## Mo3Au5 (Cmmm, No. 65), P = 6 GPa
PBEsol results
electronic density of states near the Fermi level (within about 0.2 eV): 1.152 states/eV per atom

## Ba6NiMn (P-31c, No. 163)
PET-OMat-S (machine-learned potential) results
remark: not the ground state
E_f: 0.2 eV per atom

## Nb2PtAl3 (P63/mmc, No. 194), with the lattice vectors of Nb2NiAl3
PBEsol results
electronic density of states near the Fermi level (within about 0.4 eV): 0.383 states/eV per atom

## CrAu6In (P4/mmm), spins alternating (001) planes
r²SCAN-L results
net spin moment: 0.0 μB/atom

## hawleyite (cadmium sulfide)
PBEsol results
mh* (harmonic average over directions): 0.270 m₀
G_VRH: 17.66 GPa
VRH Young's modulus: 48.37 GPa
C11: 74.67 GPa
C12: 55.47 GPa
lab value: CdS (P63mc): Young's modulus 42 GPa; CdS (hexagonal, P63mc): shear modulus 15 GPa (polycrystal, 293 K); CdS (phase not stated): hole mass 0.8 m_e (weighted average)

## 2H-ScCuO2 (P63/mmc), +4.5% shear strain between [11-20] and [1-100]
rigid-ion Morse (force field) results
strain energy per atom: 3.620 meV per atom
shear stress: 3.074 GPa

## Na3CrI6 (P-31c)
r²SCAN+rVV10 results
net spin moment: 0.3 μB/atom

## BaAt2 (P-3m1, No. 164)
rev-vdW-DF2 results
remark: without LO-TO splitting
ω_max(Γ): 95 cm⁻¹

## IrMn3Ag2 (Pm, No. 6)
HISS results
net spin moment: 0.7 μB/atom

## In2AlGaS4 (C2)
PBEsol results
unit cell dimension a: 9.805 Å
lattice constant b: 7.999 Å
cell length c: 5.926 Å
density: 4.066 g cm⁻³
average nearest-neighbor distance ⟨dNN⟩: 2.442 Å
lattice parameter β (conventional cell): 127.0 °

## Si3N (Cmmm)
r²SCAN+rVV10 results
unit cell dimension a: 6.717 Å
lattice constant b: 11.62 Å
cell length c: 6.727 Å
density: 1.243 g cm⁻³
average nearest-neighbor distance ⟨dNN⟩: 1.955 Å
minimum distance from N to its nearest neighbors: 1.109 Å

## Ta2TiVC3 (Cm, No. 8)
LDA results
remark: doubtful: it includes the strain energy of another functional's geometry
E_f: -0.7 eV per atom

## Ca6SnSiO2 (P4/mmm, No. 123), biaxial ε∥ = -1.2%, (110) plane
PBEsol results
volume per atom: 21 Å³/atom

## NaAlSiSe4 (I-4, No. 82), with the lattice vectors of NaAlSiS4
r2SCAN results
remark: doubtful
mh* (harmonic average over directions): 1.193 m₀

## Sc2TiN3 (Cmmm, No. 65)
AM05 results
electronic density of states near the Fermi level (within about 0.4 eV): 0.220 states/eV per atom

## La2CoGa8 (P4/mmm, No. 123)
PBEsol results
electronic density of states near the Fermi level (within about 0.4 eV): 0.406 states/eV per atom

## RaSrCaFeS6 (F-43m, No. 216)
r²SCAN+rVV10 results
net spin moment: 0.4 μB/atom

## silica (P1, No. 1), under uniaxial strain of +2% in the [100] direction
PBEsol results
remark: doubtful: it relaxed to a cell whose proportions differ from the given one's by over 8%
volume per atom: 17 Å³/atom
lab value: unstrained SiO2 (P1): volume 14.74 Å³/atom (diffraction)

## WCoNi2 (I4/mmm, No. 139)
LDA results
remark: doubtful: the average over energy may be far from the value at the Fermi level itself, and can even change the other way
electronic density of states near the Fermi level (within about 0.2 eV): 0.763 states/eV per atom

## Cd2HgZnS4 (P1, No. 1)
WC results
E_f: -0.7 eV per atom

## Pt5Si2 (C2/c, No. 15)
r2SCAN results
electronic density of states near the Fermi level (within about 0.4 eV): 0.346 states/eV per atom

## W3Ti2Si2C7 (R3m, No. 160), under uniaxial strain of +2% in the [0001] direction
r2SCAN results
average strain perpendicular to the loading direction: -0.624 %

## RuCoPt2Al6 (P3m1, No. 156)
SG4 results
volume per atom: 15 Å³/atom

## K3SeO4F (P-43m, No. 215)
r2SCAN results
calculated Eg (direct): 4.950 eV